DFT results

HfZrAg [#129], Pb-on-Ag substitution, on 1 of 8 sublattice sites by DFT-HSE06 -> density of states within about 0.4 eV of the Fermi level 0.709 states/eV per atom
CoPd$_2$Al$_3$ [#123], Fe-on-Co substitution, on 1 of 4 sublattice sites by r2SCAN+rVV10 (remark: doubtful) -> density of states within about 0.4 eV of the Fermi level 0.343 states/eV per atom, spin polarisation near the Fermi level -1.52 %, net spin moment of the cell 0.983 μB, largest spin moment on one atom 1.260 μB
Nb$_3$S$_4$ [#164] by DFT (LDA) -> density of states within about 0.4 eV of the Fermi level 0.328 states/eV per atom
Ti6PdSb [Pm-3] by DFT-HSE06 -> energy of formation -0.40 eV per atom
Cd2Zn6SeS5Te2 [Cm] by PET-OMat-S (machine-learned potential) -> energy of formation -0.63 eV per atom
In$_3$Ga$_3$As$_5$Sb [#25] by DFT-PBEsol -> calculated gap between filled and empty levels 0.000 eV
BiAs2SbSe2Te4 [Pm] by B1WC -> calculated band gap 0.71 eV
cubic perovskite strontium metasilicate, Ir-on-Si substitution, 25% Ir doping by DD-r2SCANH -> net spin moment of the cell 1 μB
Hf2S2SeTe [Pm], sheet, 1 layer by rev-vdW-DF2 -> energy of formation -1.31 eV per atom
Cu2SnS3 [Fdd2] by DFT-r2SCAN -> lattice constant a 7.662 Å, lattice constant b 23.01 Å, lattice constant c 10.88 Å, density 4.738 g/cm³, mean distance to the nearest neighbour 2.315 Å, shortest distance between two atoms 2.287 Å [measured: Cu2SnS3 (cubic, F-43m): density = 4.69 g/cm³ (X-ray density)]
Ti$_4$CN$_3$ [#13], (110) face, d$_{slab}$ = 7.6 Å by r2SCAN+D3(BJ) -> density of states within about 0.2 eV of the Fermi level 0.268 states/eV per atom
VSnS$_4$ [#74], (110) face, d$_{slab}$ = 4.9 Å by MACE-MPA-0 (machine-learned potential) -> surface energy 0.18 J/m²
IrSnTe4 [C2/m], (010) surface, 4.1 Å film by DFT-r2SCAN -> work function 4.48 eV
WSTe [#216], (110) face, d$_{slab}$ = 9.0 Å by DFT-r2SCAN -> density of states within about 0.2 eV of the Fermi level 0.379 states/eV per atom
CoPt$_3$Ni$_3$, (010)-oriented film, around 7 Å in thickness, indices relative to the ordered structure's axes, outermost Pt exchanged for Au by DFT-HSE06 -> calculated band gap 0.00 eV
dititanium carbide (Ti$_2$C) [#141], Ge-on-C substitution, on 1 of 8 sublattice sites by DFT-r2SCAN -> substitution energy 3.45 eV
cobalt diselenide (CoSe$_2$) [#227], (001) face, d$_{slab}$ = 4.8 Å by DFT-HSE06 -> calculated band gap 0.00 eV [measured: bulk CoSe2 (Pa-3): band gap = 0 eV (a metal, no gap)]
ordered PbS$_{0.75}$Se$_{0.25}$ [#59], (100) face, d$_{slab}$ = 10.5 Å by optB86b-vdW -> ionization potential 4.51 eV
MgAs$_2$, (001)-oriented film, thickness ≈ 8 Å, Bi substituted for the outermost As by optB88-vdW -> electron affinity 3.33 eV
NbW$_3$Se$_5$Te$_3$ [#156], neutral W interstitial, relative to the pure elements, supercell of 36 atoms by PET-OMAD-S (machine-learned potential) (remark: doubtful: it includes the strain energy of another functional's geometry) -> defect formation energy 3.46 eV
Sc$_6$S$_5$ [#12], neutral Sc vacancy defect (site 2 of 2), 33-atom simulation cell, S-rich chemical potentials by DFT-HSE06 (remark: doubtful: it includes the strain energy of another functional's geometry) -> defect formation energy -2.18 eV
Rb$_3$K$_2$LiBi$_2$ [#166] by rev-vdW-DF2 -> elastic constant C44 2.33 GPa, Poisson's ratio (Hill average) 0.296
Cd$_3$ZnSeTe$_3$ [#6], neutral Zn vacancy defect, relative to the pure elements, supercell of 32 atoms by MACE-MPA-0 (machine-learned potential) -> defect formation energy 1.47 eV
TaW$_3$S$_5$Te$_3$ [#6], neutral Te vacancy defect (site 1 of 3), 24 atoms/cell by BEEF-vdW -> density of states within about 0.4 eV of the Fermi level 0.405 states/eV per atom
Nb2PdSi2 [P4/mbm], (100) surface, 15.9 Å film by DFT-HSE06 -> density of states within about 0.2 eV of the Fermi level 0.517 states/eV per atom
Hf2Ti2Ni4SiGe3 [Cm] by SevenNet-l3i5 (machine-learned potential) -> shear modulus (Hill average) 44.89 GPa, Young's modulus (Hill average) 122.5 GPa, highest zone-centre vibration of the computed cell 324.0 cm⁻¹, energy of mixing from HfTiNi2Si2 and HfTiNi2Ge2 in the R3m structure 7.104 meV/atom, Poisson's ratio (Hill average) 0.364, longitudinal speed of sound in a polycrystal 5.059 km/s
BeZnTe$_2$ [#156], neutral Te-on-Zn antisite, relative to the pure elements, supercell of 36 atoms by PET-MAD-S 1.6 (machine-learned potential) -> defect formation energy 3.58 eV
Cd$_5$Zn$_2$STe$_6$ [#1], Bi-on-Te substitution (site 6 of 6), on 1 of 12 sublattice sites by DD-RSH-CAM (remark: doubtful) -> net spin moment of the cell 1 μB
VMnGa [#107], neutral Ga vacancy defect, 27 atoms/cell by DFT-HSE06 -> density of states within about 0.4 eV of the Fermi level 0.489 states/eV per atom
Cs$_2$ZnS$_2$ [#72], neutral O interstitial, 30 atoms/cell by HISS -> calculated widest gap near the Fermi level 4.055 eV, calculated gap between filled and empty levels 4.055 eV
ordered BaS$_{0.8}$Te$_{0.2}$ [#87] by DFT-PBEsol -> volume 33.7 Å³ per atom
Mg2CdZn2O5 [I-4m2], Au substituting for Mg, 1 in 10 by DFT-PBEsol -> substitution energy 6.65 eV